Benchmark for HfSn2 (P6422)

### Lattice constant a
| source | value | notes |
|---|---|---|
| measured | 5.47 Å | powder X-ray diffraction |
| measured | 5.487 Å | - |
| measured | 5.482 Å | polycrystal, powder X-ray diffraction |
| DFT (PBEsol) | 5.451 Å | calculated |

### Lattice constant c
| source | value | notes |
|---|---|---|
| measured | 7.611 Å | polycrystal, powder X-ray diffraction |
| measured | 7.599 Å | powder X-ray diffraction |
| measured | 7.625 Å | - |
| DFT (PBEsol) | 7.596 Å | calculated |